Crystal, Space group, Case, Functional, Remark, Result, measured
trigonal Al1 As4 Ga1 In2, "P3m1, #156", -, DFT (LDA), doubtful: it includes the strain energy of another functional's geometry, E_form -0.24 eV/atom, -
tetragonal Ge1 Ni1 Pd1, "P4/nmm, #129", -, DFT-PBEsol, doubtful, D(E) averaged from about 0.2 eV below to about 0.2 eV above E_F 0.154 states/eV per atom, -
monoclinic C1 N4 Si2, "P2₁/m, #11", "+2% uniaxial strain along [010], other dimensions held", MACE-MPA-0 (machine-learned potential), -, lowest zone-centre optic mode frequency (negative when imaginary) -400.2 1/cm, -
fluorite-type platinum dialuminide, -, -, DFT-PBE, -, D(E) averaged from about 0.2 eV below to about 0.2 eV above E_F 0.398 states/eV per atom; mean carrier speed at the Fermi energy 9.858 10⁵ m/s, -
Ti3SiO8, C2/m, -, DFT-PBE, -, computed E_g 1.47 eV, -
tetragonal Mg1 S2 Sn1, "P4/nmm, #129", at 2 GPa, optB88-vdW, -, hole effective mass m_h* harmonically averaged over directions 0.923 m_e, -
RbLaS2, R-3m, "+1.6% uniaxial strain along [0001], other dimensions held", DFT-PBEsol, -, total (electronic + ionic) dielectric constant 12.9, -
Ta2SiGe, Pmmm, at 1.5 GPa, MACE-MPA-0 (machine-learned potential), -, average volume per atom 16.2 A^3/atom, -
Nb2 S1 Se2 Te1, -, "two-dimensional (2D) nanosheet, +2% uniaxial strain in its plane, at right angles to a shortest lattice vector", DFT-PBE, -, D(E) averaged from about 0.2 eV below to about 0.2 eV above E_F 0.865 states/eV per atom; energy difference ΔE with respect to the unstrained lattice 3.517 meV/atom; 2D uniaxial stress σ (positive in tension) 1.560 N/m, -
cubic Co1 Ga1 Mn1 Nb1, "F4̄3m, #216", -, DFT-PBEsol, -, lowest zone-centre optic mode frequency (negative when imaginary) 207.0 1/cm, -
cubic Mo1 O1 S1, "F4̄3m, #216", +5.4% shear strain between [001] and [110], DFT-PBEsol, -, lowest zone-centre optic mode frequency (negative when imaginary) -145.6 1/cm, -
SiGe, R-3m, -, MACE-MPA-0 (machine-learned potential), without LO-TO splitting, highest-frequency Γ mode without LO–TO splitting 406 1/cm, "Si0.5Ge0.5 (diamond-type random alloy, Fd-3m): highest zone-centre phonon 490 cm⁻¹ (film, 300 K, Raman scattering)"
rhombohedral B3 In1 P4, "R3m, #160", at 3 GPa, BLYP, -, average volume per atom 15.7 A^3/atom, -
TaNbO5, Pmc21, -1.5% uniaxial strain along [100], DFT-r2SCAN, -, hole effective mass m_h* harmonically averaged over directions 1.684 m_e, -
tetragonal Te5 Tl2, "I4/m, #87", -, DFT-PBE, -, elastic stiffness coefficient c33 34.87 GPa; elastic stiffness coefficient c44 3.19 GPa; isotropic Poisson ratio (VRH) 0.235; polycrystalline longitudinal sound velocity 1.732 km/s; v_t (polycrystal) 1.019 km/s; elastic Debye temperature θ_D 100.5 K, -
ZrNb4VN6, P3m1, -, DFT-PBEsol, -, average volume per atom 10.4 A^3/atom, -